Calculated properties

crystal, space group, case, lab value, functional, result
Ta2SiTe4, "P21/c, monoclinic", -, -, QSGW with the vertex, band gap by QSGW with the vertex 0.19 eV; least direct gap by QSGW with the vertex 0.62 eV
CrNb2SiO10, "P-4, tetragonal", -, -, DFT-HSE06, calculated band gap 2.06 eV
Cs2SrF4, Pbam, (021) surface, -, r²SCAN+rVV10, surface energy 0.43 J/m²
Sc3Zr3Ni2, Cm, -, -, DFT-r2SCAN, bulk modulus 85 GPa
MgGa2Al2O7, P21/m, -, -, TASK, calculated excess of the least direct gap over the band gap in TASK 0.00 eV
Y2S3, "Fddd, orthorhombic", -, "Y2S3 (P21/m): volume 23.57 Å³/atom (293 K, diffraction)", r²SCANh, volume 26.0 Å³ per atom
Y3Pd5, Cmcm, -, -, DFT-r2SCAN, bulk modulus 107 GPa
Sc(TeO3)(OH), "P21/m, monoclinic", -, -, vdW-DF-cx, formation energy -1.99 eV per atom